Computed values

CaAl2As2 in R-3m; r2SCAN; lattice parameter a: 3.976 Å; lattice parameter c: 25.51 Å; crystallographic density D_x: 3.478 g/cm3; mean distance to the closest neighbouring atom: 2.615 Å
VRu3 in I4/mmm; PBEsol; formation energy: -0.1 eV/atom
C8H6S2 in P21/c, uniaxially strained by +0.75% along [001]; PET-OMat-S+D3(BJ) (machine-learned potential); energy relative to the unstrained structure: 0.017 meV atom⁻¹; applied uniaxial stress (σ > 0 for tension): 0.053 GPa
paraelectric thiourea (thiocarbamide), under 6 GPa; HSE06+D3; volume per atom: 8 Å³ per atom [measured: CH4N2S (Pnma) at ambient pressure: volume = 11.27 Å³/atom (diffraction)]